Calculated properties

Crystal  Space group  System  Theory  Remark  Volume [A^3/atom]  measured
FeNi5O6  C2/m  +1% biaxial strain in the (001) plane  GGA-PBE  not the ground state  10  -
HfNSiV  R3m  -  GGA-PBEsol  -  13  -
AsCdClZn  R3m  -  GGA-PBEsol  -  25  -
AlInO4Zn  R3m  -  r2SCAN meta-GGA  -  11  -
H3Cu2O3Cl  R-3m  +2.4% biaxial strain in the (10-10) plane  r2SCAN meta-GGA  -  11  unstrained H3Cu2O3Cl (R-3m): volume = 10.50 Å³/atom (diffraction)
CoTi  Pm-3m  at 8 GPa  RPBE  -  13  -
A-gadolinium(III) oxide  -  -1% biaxial strain parallel to (0001)  rigid-ion Morse (force field)  -  15  unstrained Gd2O3 (Ia-3): volume = 15.70 Å³/atom (diffraction)
Pt5Ta3W2  P4/mmm  -  WC  -  16  -
Co5Al3O9F  Pm  -  PBE+U  -  12  -
Ag2NiSn  Pmmn  -  GGA-PBEsol  -  16  -
Ge2NbNiSi2  C2  at 20 GPa  GGA-PBEsol  -  13  -
ordered Si0.5Ge0.5  Cm  uniaxial strain ε = -3% along [100]  Tersoff (force field)  -  21  -
ordered Hf0.5Zr0.5GeO4  I-4  -1.5% biaxial strain parallel to (001)  SevenNet-0 (machine-learned potential)  -  11  -
AsBrMnZn  P3m1  at 4 GPa  GGA-PBEsol  -  19  -
ordered Ge2.5Si0.5N4  I-4  -  PET-MAD-S 1.6 (machine-learned potential)  -  11  -
Al2NiTi  Fm-3m  -  GGA-PBEsol  doubtful  14  -
O4SnTi  Pmma  -  MACE-MPA-0 (machine-learned potential)  -  27  -
Ge11Pb  P3m1  -  GFN1-xTB (tight binding)  -  26  -
InP3Sc2  P-6m2  -  MACE-MPA-0 (machine-learned potential)  -  20  -
Nb3W3Co6Cu  Cm  -  GGA-PBEsol  -  13  -
Co3Fe4Ni  P4/mmm  ordering with P4/mmm symmetry, 50% of pairs unlike  GGA-PBE  -  11  -
CrMn2Si6  C222  -  GGA-PBE  -  12  -
ordered Mg0.5Zn0.5S0.5Se0.5  P3m1  -  GGA-PBEsol  -  23  -
AsPSnZn  Pmm2  uniaxial strain ε = -1% along [010]  revPBE+D3(BJ)  -  23  -